Computed values

## Zn3CdAs4P4 (space group P1)
PET-MAD-S 1.6 (machine-learned potential) results
average volume per atom: 21 Å3/atom

## tetragonal Ir2PdGe3 (space group P4/mmm)
vdW-DF3-opt2 results
remark: doubtful: it includes the strain energy of another functional's geometry
ΔHf: 0.0 eV/atom

## rhombohedral MgGeSe3 (space group R-3)
r²SCAN results
average volume per atom: 23 Å3/atom

## monoclinic KAgCdS2 (space group P2/c)
r²SCAN results
mean S–neighbor distance (3 nearest neighbors): 2.524 angstrom

## monoclinic Na5InO4 (space group C2/m)
r²SCAN results
remark: doubtful
reciprocal of the direction-averaged inverse hole effective mass: 1.809 m₀

## trigonal Lu2H2ClI3 (space group P3m1)
HSE06+D3 results
theoretical density: 6.541 g/cm3
average nearest-neighbor distance ⟨dNN⟩: 2.603 angstrom
length of lattice vector a: 3.853 angstrom
lattice parameter c: 15.17 angstrom
average distance from the Lu site to its 3 nearest neighbors: 2.225 angstrom

## orthorhombic MgSnZn2O4 (space group Pmm2)
rVV10 results
lowest ω_opt(Γ) (< 0 if imaginary): 85.15 1/cm

## LaScSe2O2 (space group Aea2)
HISS results
highest Gamma-point phonon wavenumber of the calculated cell: 578.2 1/cm

## rhombohedral PbBi2HfO6 (space group R3)
AM05 results
calculated E_gap: 2.3 eV

## orthorhombic Al3Ni2 (space group Immm), +2% equibiaxial strain in (100)
WC results
near-Fermi-level density of states (DOS, window half-width ≈ 0.2 eV): 0.438 states/eV per atom

## rhombohedral Ni3Si2 (space group R-3m)
r²SCAN results
calculated E_gap: 0.0 eV

## trigonal barium disilicide (space group P-3m1)
r²SCAN+SOC results
average volume per atom: 26 Å3/atom
measured: volume = 25.20 Å³/atom (diffraction)

## tetragonal MgCdGe2P4 (space group I-4)
GGA-PBEsol results
Debye temperature derived from elastic moduli: 350.8 K

## SrO2 (space group Immm), on the lattice of CaO2
r²SCAN results
calculated minimum direct band gap: 2.666 eV

## hexagonal Ti2Ge (space group P-62m)
GGA-PBEsol results
300 K lattice-scattering resistivity in the basal plane: 83.60 μΩ cm
phonon-induced electrical resistivity in the c direction at 300 K: 15.31 μΩ cm
electron-phonon coupling constant λ: 0.171
electron mean free path (EMFP) at 300 K: 7.176 nm

## orthorhombic ZnCdSSe (space group Pmc2_1)
GGA-PBEsol results
remark: doubtful
static dielectric constant ε0: 10